DFT results

Compound & Space group & Case & Theory & Remark & Ionization potential [eV] & experiment \\
\hline
LiScTe4 & P21/c & (001) surface, 3.5 Å film & DFT (PBEsol) & - & 4.74 & - \\
beta-Ge3N4 & P63/m & (0001) surface, 7.8 Å film & HSE06@PBE & - & 6.80 & - \\
(100)-oriented Si3Sn surface & Pmma & 5.9 Å film, hydrogen-capped & DFT (PBEsol) & - & 4.76 & - \\
GeS3Se4Sn3Te & - & atomically thin sheet & r2SCAN meta-GGA & - & 6.05 & - \\
WS2 & - & sheet & r2SCAN meta-GGA & - & 5.89 & - \\
ZrSSe & P-3m1 & sheet, 2 layers & DFT-LDA & - & 5.86 & - \\
(100)-oriented O3Sn2Zn surface & C2/m & 8.9 Å film & r2SCAN meta-GGA & - & 5.10 & - \\
hexagonal molybdenum ditelluride & - & atomically thin sheet, 1 layer & rev-vdW-DF2 & - & 5.10 & MoTe2 (P63/mmc): ionisation energy 4.9 eV ((0001) face, photoemission) \\
(001)-oriented CdNa2S4Sn surface & I-42m & 16.4 Å film & DFT (PBE) & - & 6.07 & - \\
(010)-oriented Hf3O8Si surface & Cmmm & 9.9 Å film & DFT (PBE) & - & 7.08 & - \\
(100)-oriented MgO2Zn surface & Pmn21 & 6.5 Å film & PW91 & - & 5.72 & - \\
Pb3Se2Te & Immm & (100) surface, 8.9 Å film & DFT (PBEsol) & - & 4.67 & - \\
magnesium tantalate (MgTa2O6) & P42/mnm & (001) facet, 13.8 Å film & DFT (PBE) & - & 7.28 & - \\
Hf3S8Ti & P-3m1 & atomically thin sheet, 3 layers & HSE06 hybrid DFT & - & 6.72 & - \\
antimony phosphide (SbP) & - & atomically thin sheet, under +4.5% of biaxial strain in its plane & DFT (PBEsol) & doubtful & 4.57 & - \\
anatase-type ZrO2 & I41/amd & (100) surface, 6.0 Å film & HSE06@PBE & - & 7.74 & - \\
CdZnSSe & R3m & (11-20) surface, 4.0 Å film & DFT (PBE) & - & 6.03 & - \\
(110)-oriented zinc-blende silicon carbide surface & - & 9.2 Å film, hydrogen-capped & DFT (PBE) & - & 5.11 & - \\
cesium hexafluoroniobate (CsNbF6) & R-3 & (11-20) facet, 8.0 Å film & DFT (PBEsol) & - & 9.59 & - \\
(010)-oriented N2OSiTi surface & Cc & 11.6 Å film & DFT (PBEsol) & - & 5.22 & - \\
MoSSe & Cm & atomically thin sheet, 4 layers & PBE+D3(BJ) & doubtful & 5.10 & - \\
(110)-oriented HfO4Sn surface & I41/amd & 9.6 Å film & DFT (PBE) & - & 7.15 & - \\
(11-20)-oriented GeSSnTe surface & R3m & 8.3 Å film & DFT-LDA & - & 4.90 & - \\
2H-tin disulfide & P-3m1 & atomically thin sheet, 1 layer & DFT-LDA & - & 6.88 & SnS2 (P-3m1): ionisation energy 6.44 eV (single crystal, 300 K, slight surface contamination, possible band bending, XPS) \\
Ga3InSe4 & Cm & atomically thin sheet, 2 layers & HSE06@PBE & doubtful & 5.84 & - \\
SiO2 & - & (010) film, about 9 Å thick, with Se for the outermost O & SCAN & - & 5.95 & - \\
(11-20)-oriented Al2AsP surface & P3m1 & 7.9 Å film & HSE06@PBE & - & 6.08 & - \\
beta-gallium selenide & - & atomically thin sheet, 2 layers & PBE+D3(BJ) & - & 5.47 & GaSe (phase not stated): ionisation energy 5.4 eV \\
germanium telluride (GeTe) & - & atomically thin sheet & LAK & - & 3.76 & - \\
(001)-oriented rock-salt potassium fluoride surface & - & 16.0 Å film & PBE+D4 & - & 6.00 & KF (Fm-3m): ionisation energy 10.44 eV (photoelectric threshold) \\
antimony selenide (Sb2Se3) & Pnma & atomically thin sheet, 2 layers & HSE06 hybrid DFT & - & 5.32 & Sb2Se3 (orthorhombic, Pbnm setting, Pnma): ionisation energy 5.13 eV ((100) face, XPS valence band edge and secondary electron cut-off) \\
Bi2Sb4Te9 & - & sheet & DFT (PBEsol) & - & 5.08 & - \\